DFT results

At the PET-OMat-S (machine-learned potential) level, AlN3Zr4 (P63/mmc) shows a cell volume per atom of 14.3 Å^3/atom.

According to MACE-MPA-0 (machine-learned potential), L12 TiAl3 (Pm-3m) has a cell volume per atom of 15.5 Å^3/atom.

According to GGA-PBE, In (Im-3m) has a cell volume per atom of 27.7 Å^3/atom. As measured, In (I4/mmm) has a volume of 26.02 Å³/atom (diffraction).

According to GGA-PBEsol, CdHg3MgSe5 (Imm2) has a cell volume per atom of 28.1 Å^3/atom.